DFT results

Q: What does r2SCAN give for ScGa3O6 (space group P21/m)?
A: The volume is 11.1 Å³ per atom.

Task: estimate the r2SCAN+rVV10 result for AlSi2C2N (space group P3m1).
Answer: volume 10.3 Å³ per atom

Task: estimate the r2SCAN+U result for CrMnCaO4 (space group Pc, #7).
Answer: volume 10.5 Å³ per atom

Task: estimate the r2SCAN result for PtK2 (space group I4/mcm, #140).
Answer: volume 31.8 Å³ per atom

Q: What does r2SCAN give for RbZr4TaO2N4 (space group P-6m2)?
A: The volume is 12.7 Å³ per atom.

Task: estimate the r2SCAN result for Sn(PO4)(OH)·H2O (space group P21/c).
Answer: volume 10.8 Å³ per atom

Q: What does r2SCAN give for V5Mn4FeCu2 (space group Pmma)?
A: The volume is 12.9 Å³ per atom.

Q: What does r2SCAN give for Ni2Co (space group P63/mmc, #194)?
A: The volume is 10.6 Å³ per atom.

Q: What does HSE06 give for In8Ga3AlAs12 (space group I-4)?
A: The volume is 26.5 Å³ per atom.

Task: estimate the r2SCAN+rVV10 result for PbAu2Ca6Cs2Sb3 (space group P4mm, #99).
Answer: volume 33.4 Å³ per atom

Q: What does r2SCAN give for Lu2Ru2Sn (space group C2/c)?
A: The volume is 20.5 Å³ per atom.

Task: estimate the r2SCAN result for NbAlTe (space group P4/nmm, #129).
Answer: volume 20.0 Å³ per atom

Task: estimate the r2SCAN+U result for NiO (space group I4/m, #87).
Answer: volume 13.4 Å³ per atom
When NiO (Fm-3m) is measured, the volume is 9.11 Å³/atom (diffraction).

Q: What does r2SCAN give for OsIr2 (space group Immm)?
A: The volume is 14.1 Å³ per atom.

Task: estimate the r2SCAN result for α-V2Sr2O7 (space group P-1, #2).
Answer: volume 14.5 Å³ per atom
When V2Sr2O7 (P41) is measured, the volume is 14.50 Å³/atom (diffraction).

Task: estimate the r2SCAN+rVV10 result for GaCsSb2 (space group Cmme, #67).
Answer: volume 36.6 Å³ per atom

Task: estimate the r2SCAN result for Bi6Sn9OSe2 (space group Cm, #8).
Answer: volume 31.3 Å³ per atom

Q: What does r2SCAN give for CrMo4Ge3 (space group I4/mcm, #140)?
A: The volume is 14.7 Å³ per atom.

Task: estimate the r2SCAN+rVV10 result for Ge6O14Te (space group P21, #4).
Answer: volume 10.2 Å³ per atom

Task: estimate the r2SCAN result for SnSi2O5 (space group P21/c, #14).
Answer: volume 14.1 Å³ per atom

Q: What does r2SCAN+rVV10 give for TaSe3 (space group P21/m, #11)?
A: The volume is 21.7 Å³ per atom.

Task: estimate the r2SCAN result for AgY4Na3Se2S6 (space group R-3m, #166).
Answer: volume 23.1 Å³ per atom

Task: estimate the r2SCANh result for Mo7RuIn16O48 (space group Cmmm, #65).
Answer: volume 12.2 Å³ per atom

Q: What does PBEsol give for RuZrRhYTe2 (space group R3m, #160)?
A: The volume is 21.2 Å³ per atom.